| compound | space group | system | functional | volume [Å³/atom] | measured |
|---|---|---|---|---|---|
| PbSi4C3Ge2 | R3m | at 6 GPa | rev-vdW-DF2 | 14.4 | - |
| lutetium (Lu) | P63/mmc, #194 | - | RPBE+D3 | 29.1 | volume = 29.50 Å³/atom (diffraction) |
| Ba3HgMnO6 | R-3c | - | PBE+U | 16.3 | - |
| TiSi3C4 | P3m1 | - | PET-OMat-S (machine-learned potential) | 11.2 | - |